First-principles data

At the DFT-LDA level, CsLaSi4 (C222_1) shows a ΔEf of -0.1 eV/atom.
At the PET-OMAD-S (machine-learned potential) level, orthorhombic dicalcium stannide(001) surface (19.2 Å slab) shows a surface energy σ of 1.0 J m-2.
At the rev-vdW-DF2 level, an isolated sheet of CdPSe3 (R-3) (N = 2 layers) shows an energy of cleavage of 0.3 J m-2.
According to WC, a neutral Al vacancy (next to 1 As and 3 Bi) in GaAl3As3Bi (R3m) (32-atom cell) (remark: doubtful: the moment doesn't fit the electron count, so bands are partly filled on this k-mesh) has a net μ_spin per cell of 0.877 Bohr magnetons and a maximum spin magnetic moment on a single atom of 0.162 Bohr magnetons.
At the TPSS level, a neutral Si vacancy (site 5 of 5) in NbW2GeSi5 (Cm) (27-atom cell) shows an average DOS within approximately ±0.4 eV of the Fermi level of 0.354 states/eV per atom.
Experimentally, CdS (P63mc) has an ionisation energy of 7.26 eV (photoemission). According to r²SCAN+D4, wurtzite cadmium sulfide(10-10) surface (P6_3mc) (3.6 Å slab) has an IP of 5.9 eV.
At the GGA-PBEsol level, a carbon-for-phosphorus substitution (C_P) in Na2CuP (Cmcm) (1 of 8 replaced) shows a lattice parameter a of 8.555 Å, a cell length b of 6.830 Å, a unit-cell parameter c of 5.165 Å, an average nearest-neighbor distance at the 2-coordinate dopant site of 1.884 Å and a per-atom volume change ΔV/V0 of -1.991 %.
According to MS2, a sheet of ZrSnS2Se2 (remark: doubtful) has a CBM depth below vacuum of 6.0 eV.
According to PBE+D3(BJ), an isolated sheet of ordered Hf0.5Zr0.5S2 (C2/m) (1L) has an IP of 6.4 eV.
At the r2SCAN meta-GGA level, ordered NiP0.5As0.5(010) surface (C2/m) (3.5 Å slab) shows a vacuum work function of 4.9 eV.
According to PBE+D4, a sheet of In2TeSe (R3m) (3 layers) has a conduction-band effective mass of 0.13 mₑ.
At the RPBE level, a neutral Y-on-Ta antisite in M'-YTaO4 (P2/c) (24-atom cell, from the pure elements) (remark: doubtful: it includes the strain energy of another functional's geometry) shows a formation energy E_f of 4.3 eV.
According to PBEsol+D3(BJ), the (11-20) surface of α-NaAlO2 (R-3m) (7.2 Å film) (remark: doubtful: it includes the strain energy of another functional's geometry) has a surface energy σ of 2.3 J m-2.
At the GGA-PBEsol level, B33 ZrNi shows an average DOS within approximately ±0.2 eV of the Fermi level of 0.687 states/eV per atom and a mean Fermi speed of 3.141 10⁵ m/s.
At the GGA-PBE level, an arsenic-for-lead substitution (As_Pb) in TaPbSe2 (P-6m2) (25% As-doped) shows a lattice parameter a of 3.475 Å, a unit-cell parameter c of 9.401 Å, an average nearest-neighbor distance at the 8-coordinate dopant site of 3.357 Å and a per-atom volume change ΔV/V0 of -1.251 %.
At the r2SCAN meta-GGA level, a substitutional platinum atom (Pt_Ag) in silver (1 of 27 replaced) (remark: doubtful) shows an average DOS within approximately ±0.4 eV of the Fermi level of 0.242 states/eV per atom.